Simulation summary

Formula  Space group  Case  Method  Volume [Å³/atom]  experiment
orthorhombic BPSe4  I222  -  r²SCAN+rVV10  25.1  -
orthorhombic Mg3Zn9As8  I212121  NM calculation  r²SCAN+rVV10  20.8  -
trigonal DyCu2Si2  P-3m1  -  r2SCAN  17.7  -
rhombohedral Be2SiO4  R-3  -  r2SCAN  8.8  volume = 8.82 Å³/atom (diffraction)